| crystal | symmetry | system | observed | theory | remark | result |
|---|---|---|---|---|---|---|
| orthorhombic CuTe | - | - | formation enthalpy -0.13 eV/atom (298 K) | r2SCAN+D3 | - | E<sub>form</sub> -0.05 eV atom⁻¹ |
| orthorhombic BaZnF<sub>4</sub> | #36 | - | a = 4.194, b = 14.539, c = 5.84 Å (150 K, diffraction, on the paper's own axes) | optB86b-vdW | - | a-axis length 4.239 Å; unit cell dimension b 14.503 Å; unit cell dimension c 5.817 Å |
| Cs2MgSn3Se8 | P212121 | - | - | revPBE+D3 | - | E<sub>form</sub> -0.71 eV atom⁻¹ |
| NaAl11O17 | P63/mmc | - | bulk modulus 150 GPa (beta alumina, ceramic, nominal composition) | BEEF-vdW | - | compression modulus 151 GPa |
| tetragonal ZrSiS | #129 | - | a = 3.55, c = 8.07 Å (PbFCl type, X-ray diffraction) | revTPSS | - | a-axis length 3.536 Å; unit cell dimension c 8.090 Å |
| ZnGa<sub>2</sub>O<sub>4</sub> spinel | - | - | - | B3LYP | - | E<sub>form</sub> -1.93 eV atom⁻¹ |
| AlSb | - | - | bulk modulus 58.2 GPa (zincblende) | PET-MAD, Reuss's bound at 300 K, on a structure that the potential relaxed and DFT didn't | - | compression modulus 50 GPa |
| tetragonal Na<sub>3</sub>PS<sub>4</sub> | - | - | band gap 4.05 eV (powder, UV-vis diffuse reflectance) | DFT-PBE | - | calculated band gap 2.25 eV |
| orthorhombic CrC<sub>6</sub>O<sub>6</sub> | #62 | - | a = 11.474, b = 10.894, c = 6.189 Å (11 K, diffraction, on the paper's own axes) | DFT-PBEsol | - | a-axis length 12.489 Å; unit cell dimension b 11.496 Å; unit cell dimension c 6.642 Å |
| spinel CdFe<sub>2</sub>O<sub>4</sub> | #227 | - | CdFe2O4 (alloy, Fd-3m): smallest direct gap 2.1 eV (film, 130 nm, optical absorption) | r2SCANh | - | calculated direct band gap 2.89 eV |
| AuSe | C2/m | - | band gap 0.6 eV (α, bulk) | HSE06, corrected for spin-orbit coupling | - | calculated band gap 0.92 eV |
| hexagonal Be | #194 | - | shear modulus 141 GPa, Young's modulus 300 GPa (bulk), Poisson's ratio 0.05 (isotropic), C11 298.7 GPa (hexagonal, single crystal, 150 K), C12 26.7 GPa (hcp, single crystal, 298 K), C13 14 GPa (single crystal, 298 K, adiabatic) | rVV10 | - | shear modulus of a randomly oriented polycrystal 161 GPa; polycrystalline elastic modulus E 339 GPa; polycrystalline Poisson's ratio ν 0.0525; elastic stiffness constant C<sub>11</sub> 320 GPa; elastic stiffness constant C<sub>12</sub> 29.5 GPa; elastic stiffness constant C<sub>13</sub> 10.3 GPa |
| scheelite SrWO4 | I41/a | - | refractive index 1.8719 (at 589 nm, along c) | r2SCAN0 | of the electrons alone, at long wavelengths | refractive index 1.77; optical birefringence 0.00499 |
| FeB-type HfSi | Pnma | - | a = 6.889, b = 3.772, c = 5.223 Å (diffraction, on the paper's own axes) | revPBE | - | a-axis length 6.934 Å; unit cell dimension b 3.810 Å; unit cell dimension c 5.271 Å |
| monoclinic NaBa<sub>2</sub>Cu<sub>3</sub>S<sub>5</sub> | #12 | with r2SCAN cell and atomic positions | - | r2SCAN0 | - | calculated direct band gap 2.92 eV |
| hexagonal Co<sub>2</sub>Al<sub>5</sub> | #194 | - | - | revPBE+D3 | - | magnetization M 0.00 μB/atom |
| Rh2FeSn | I4/mmm | - | saturation moment per atom 0.76 μB (tetragonally distorted Heusler, from low-field study) | optB86b-vdW | - | magnetization M 0.96 μB/atom |
| pyrophanite (MnTiO<sub>3</sub>) | - | structure from r2SCAN with a Hubbard U correction | - | LAK | - | calculated direct band gap 2.25 eV |
| perovskite KZnF<sub>3</sub> | - | - | - | r2SCANh | - | E<sub>form</sub> -2.88 eV atom⁻¹ |
| Ca2CuO3 | Immm | - | Debye temperature 513 K (polycrystal, calorimetric, heat capacity fit) | vdW-DF-cx | - | P-wave velocity 7.02 km/s; shear-wave speed 3.99 km/s; Debye characteristic temperature 562 K |
| CaO | - | - | refractive index 1.838 (cubic, at 589 nm, 298 K) | hybrid DFT (HSE06) | of the electrons alone, at long wavelengths | refractive index 1.83; optical birefringence 0.000 |
| monteponite (CdO) | - | - | smallest direct gap 2.29 eV (polycrystal, optical, degenerate n-type, annealed at 1000 C, Burstein-shifted, photocurrent spectroscopy) | B3LYP | - | calculated direct band gap 2.36 eV |
| inverse spinel CoGa<sub>2</sub>O<sub>4</sub> | #74 | - | - | vdW-DF-cx | - | local spin moment on Co 2.44 μ_B |
| cubic Ag<sub>7</sub>AsS<sub>6</sub> | #198 | - | formation enthalpy -201 kJ/mol (by electromotive force measurements) | rVV10 | - | E<sub>form</sub> -0.08 eV atom⁻¹ |
| hcp Mg | #194 | - | C33 62 GPa (hexagonal, single crystal), C44 16.4 GPa (single crystal, 298 K), C66 16.9 GPa (hexagonal, single crystal, 298 K) | r2SCAN0 | - | elastic stiffness constant C<sub>33</sub> 84.0 GPa; elastic stiffness constant C<sub>44</sub> 28.6 GPa; elastic stiffness constant C<sub>66</sub> 25.5 GPa |
| cubic HgTe | #216 | - | zone-centre TO phonon 14.63 meV (zinc blende, 290 K, neutron scattering) | PBE0 | - | frequency of the q = 0 transverse optical mode 99.9 cm⁻¹ |
| hexagonal Fe<sub>2</sub>BP<sub>3</sub>O<sub>12</sub> | #176 | - | a = 8.031, c = 7.409 Å (293 K, diffraction) | HSE06+D3 | - | a-axis length 8.005 Å; unit cell dimension c 7.392 Å |
| Sr2InNbO6 | P21/c | - | Sr2InNbO6 (phase not stated): static permittivity 26 (ceramic, microwave frequency) | PBE0 | - | ε<sub>s</sub> 25.9 |
| orthorhombic SmScO<sub>3</sub> | #62 | - | - | PBE+D3 | - | shear modulus of a randomly oriented polycrystal 84.9 GPa; polycrystalline elastic modulus E 218 GPa; polycrystalline Poisson's ratio ν 0.285; elastic stiffness constant C<sub>11</sub> 300 GPa; elastic stiffness constant C<sub>12</sub> 116 GPa; elastic stiffness constant C<sub>13</sub> 126 GPa |
| monoclinic NaSb | #14 | - | formation enthalpy -15.8 kcal/mol (monoclinic, 298 K) | BEEF-vdW | - | E<sub>form</sub> -0.35 eV atom⁻¹ |
| orthorhombic BaFeF<sub>4</sub> | #36 | - | - | revPBE+D3 | - | E<sub>form</sub> -2.86 eV atom⁻¹ |
| orthorhombic Ba<sub>3</sub>GeS<sub>5</sub> | #62 | - | - | BEEF-vdW | - | E<sub>form</sub> -1.70 eV atom⁻¹ |